Computed values

HSE06@PBE run on monoclinic HfSSe [#11], sheet, 3-layer-thick film finished: computed smallest direct gap = 1.643 eV
HSE06@PBE run on (100) tetragonal B4C4CaPb surface [#97], film 8.1 angstroms in thickness finished: computed smallest direct gap = 1.139 eV
HSE06@PBE run on h-MgO [P63/mmc], (10-10) surface, 9.1 Å film finished: computed smallest direct gap = 4.635 eV [measured: bulk MgO (rock-salt, Fm-3m): band gap = 8.0 eV (approximate value)]
GGA-PBEsol run on (11-20) rhombohedral CaN2ScTl surface [#160], film 6.8 angstroms in thickness finished: computed smallest direct gap = 1.386 eV
HSE run on rhombohedral Sb2SnTe4 [#166], sheet, 1-layer finished: computed smallest direct gap = 1.003 eV
HSE06@PBE run on vacancy-ordered double perovskite Cl6Cs2Sn finished: computed smallest direct gap = 3.966 eV [measured: optical gap = 4.39 eV (powder, UV-vis absorption edge)]
HSE06@PBE run on (001) orthorhombic KNaSe surface [#62], film 8.8 angstroms in thickness finished: computed smallest direct gap = 2.571 eV
HSE06@PBE run on monoclinic Mo2S6W [#8] finished: computed smallest direct gap = 1.965 eV
PBE+D3(BJ) run on monoclinic Ga3In3S2Se4 [#8], sheet, 2-layer-thick film finished: computed smallest direct gap = 1.221 eV
HSE06@PBE run on brucite-type H2O2Zn, sheet, 4-layer-thick film finished: computed smallest direct gap = 4.309 eV
HSE06@PBE run on zinc-blende GaSb [F-43m], (110) surface, 12.8 Å film finished: computed smallest direct gap = 1.403 eV [measured: bulk GaSb (sphalerite, F-43m): band gap = 0.72 eV]
GGA-PBEsol run on (110) GaP surface, film 11.7 angstroms in thickness finished: computed smallest direct gap = 1.673 eV [measured: bulk GaP (F-43m): smallest direct gap = 2.78 eV (298 K, at zone centre)]
PBE0@PBE run on (010) orthorhombic O2Si surface [#33], film 17.8 angstroms in thickness finished: computed smallest direct gap = 6.470 eV [measured: bulk O2Si (P42/mnm): optical gap = 8.75 eV (single crystal, 290 K, optical absorption threshold)]
rSCAN run on In2SeS [P-3m1], sheet, 2 layers finished: computed smallest direct gap = 1.673 eV
GLLB-SC run on orthorhombic ordered W0.5Mo0.5S2 [#51], sheet, 2-layer-thick film finished: computed smallest direct gap = 2.169 eV [measured: bulk W0.5Mo0.5S2 (alloy, P63/mmc): smallest direct gap = 1.92 eV (80 K, reflectance)]
HSE06@PBE run on (100) orthorhombic ClCsO3 surface [#31], film 13.1 angstroms in thickness finished: computed smallest direct gap = 6.772 eV
LAK run on (010) monoclinic AgHfRbTe3 surface [#11], film 12.5 angstroms in thickness finished: computed smallest direct gap = 1.237 eV
HSE06@PBE run on monoclinic ordered Sb2Se1.5Te1.5 [#12], sheet, 2-layer-thick film finished: computed smallest direct gap = 0.606 eV
r²SCAN run on α-SeSn [#62], sheet, 1-layer finished: computed smallest direct gap = 1.279 eV [measured: bulk SeSn (Pnma): smallest direct gap = 1.3 eV]
HSE06@PBE run on orthorhombic As3Ga2In [#44] finished: computed smallest direct gap = 0.964 eV
rev-vdW-DF2 run on PbO [Pmn21], sheet, 1 layer finished: computed smallest direct gap = 2.398 eV [measured: bulk PbO (P4/nmm): smallest direct gap = 2.84 eV (300 K, optical absorption)]
GGA-PBEsol run on rhombohedral Pb4Se5Sn [#166] (remark: doubtful: the gap is so narrow that the bands may be crossed or inverted) finished: computed smallest direct gap = 0.065 eV
GGA-PBEsol run on InN [F-43m], (110) surface, 7.1 Å film finished: computed smallest direct gap = 0.668 eV [measured: bulk InN (zincblende, F-43m): band gap = 0.61 eV (direct)]
GGA-PBEsol run on Ga2AlAs3 [Imm2], (100) surface, 4.0 Å film finished: computed smallest direct gap = 1.776 eV